Simulation summary

Heusler TiNi2Ga (Fm-3m) was studied in PBEsol, where its V/N equals 12.3 Å³/atom. Experimentally, it has a volume of 12.71 Å³/atom (diffraction). CClF3 (R-13) (Cmc21, no. 36) (pressure: 2 GPa) was studied in BLYP+D3(BJ) (remark: without LO-TO splitting), where its maximum zone-center phonon frequency (no LO-TO splitting) equals 1078 1/cm.